LaCo4Al3 (space group R-3m), on the lattice of LaPt4Al3; HSE06 (remark: without LO-TO splitting); ω_max(Γ) 370 cm^-1
AuGaTe2 (space group I-42d), +3.6% uniaxial strain along [110], other dimensions held; MACE-MPA-0 (machine-learned potential) (remark: without LO-TO splitting); ω_max(Γ) 169 cm^-1
ScRuNiAl (space group F-43m); r²SCAN (remark: without LO-TO splitting); ω_max(Γ) 311 cm^-1
TaNi2Si3 (space group P-4m2); HSE06 (remark: without LO-TO splitting); ω_max(Γ) 375 cm^-1
barium orthothiosilicate (space group P21/m), on the lattice of Sr2SiS4; PBEsol (remark: without LO-TO splitting); ω_max(Γ) 550 cm^-1
Zr3Mo3N4 (space group R32); PET-OMAD-S (machine-learned potential) (remark: without LO-TO splitting); ω_max(Γ) 619 cm^-1
LaRhSiN (space group P4/nmm); PET-OMat-S (machine-learned potential) (remark: without LO-TO splitting); ω_max(Γ) 749 cm^-1
chalcopyrite CuGaS2 (space group I-42d); MACE-MPA-0 (machine-learned potential) (remark: without LO-TO splitting); ω_max(Γ) 329 cm^-1 [experiment: highest zone-centre phonon 372 cm⁻¹ (chalcopyrite, Raman spectroscopy)]
Mg3Te2S (space group Cc), at 1.5 GPa; PBEsol (remark: without LO-TO splitting); ω_max(Γ) 340 cm^-1
Ti2TaAl3 (space group Pmmm); MACE-MPA-0 (machine-learned potential) (remark: without LO-TO splitting); ω_max(Γ) 292 cm^-1
C2H3AgClN (space group P21/m), at 1.5 GPa; HSE06+D3(BJ) (remark: without LO-TO splitting); ω_max(Γ) 3157 cm^-1
Ta2RuRh (space group Fm-3m); PET-OMat-S (machine-learned potential) (remark: without LO-TO splitting); ω_max(Γ) 121 cm^-1
Zr3Au6Fe2Co (space group C2/m); PET-OMat-S (machine-learned potential) (remark: without LO-TO splitting); ω_max(Γ) 200 cm^-1
ZrTiSi2 (space group P21/m); PBEsol (remark: without LO-TO splitting); ω_max(Γ) 429 cm^-1
ZrTiAs (space group I4/mmm), at 15 GPa; HSE06 (remark: without LO-TO splitting); ω_max(Γ) 412 cm^-1
vanadium aluminium carbide MAX phase (space group P63/mmc), -1.5% biaxial strain in the (11-20) plane; MACE-MPA-0 (machine-learned potential) (remark: without LO-TO splitting); ω_max(Γ) 542 cm^-1